Calculated properties

cubic TlIrNbLi (space group F-43m, No. 216); RPA@r2SCAN (remark: doubtful: it includes the strain energy of another functional's geometry); formation energy per atom -0.22 eV/atom
cubic Sn2Bi2O7, -2% biaxial strain in the (110) plane; r2SCAN meta-GGA (remark: doubtful); hole effective mass (harmonic mean over directions) 2.672 m0
orthorhombic FePrSiGe (space group Amm2, No. 38), -3% uniaxial strain along [001]; DFT (PBEsol); first-shell Fe bond distance (max.) 2.318 Å; average Poisson strain 0.769 %
hexagonal BaHSI (space group P63mc, No. 186); PBEsol+D3(BJ) (remark: doubtful); hole effective mass (harmonic mean over directions) 2.658 m0
Li2SrGeSe4 (space group I-42m), at 1 GPa; DFT (PBEsol); average electron effective mass 0.35 m0
rhombohedral TiZrSe2H2Br2 (space group R3m, No. 160), -2.25% biaxial strain in the (0001) plane, other dimensions held; rev-vdW-DF2; energy difference ΔE with respect to the unstrained lattice 11.92 meV/atom; direction-averaged in-plane stress σip (positive for tension) -4.875 GPa
hexagonal GaInLa (space group P63/mmc, No. 194), on the lattice of LaHgGa; DFT (PBEsol); computed band gap 0.00 eV
AlMn2B2 MAB phase (space group Cmmm, No. 65), -1% uniaxial strain along [001]; HSE06 hybrid DFT; computed band gap 0.00 eV [measured: unstrained AlMn2B2 (Cmmm): band gap = 0 eV (metallic, no gap)]
monoclinic C12H16CdN2S8 (space group C2/m, No. 12); r2SCAN+rVV10; atomic volume 13.5 A^3/atom
hexagonal MnCsBr3 (space group P63/mmc, No. 194); AM05+U+SOC (remark: not the ground state); maximum atom-resolved spin moment 4.602 Bohr magnetons; max. abs. orbital moment on a single atom 0.007 Bohr magnetons [measured: ordered moment = 3.3 μB (for Mn, extrapolated to 0 K, by neutron scattering)]
trigonal Zn3MgSeTe3 (space group P3m1, No. 156); PBEsol+D3(BJ); hole effective mass (harmonic mean over directions) 0.244 m0
hexagonal SnIn2O (space group P63/mmc, No. 194); DFT-LDA (remark: doubtful: it includes the strain energy of another functional's geometry); formation energy per atom -0.61 eV/atom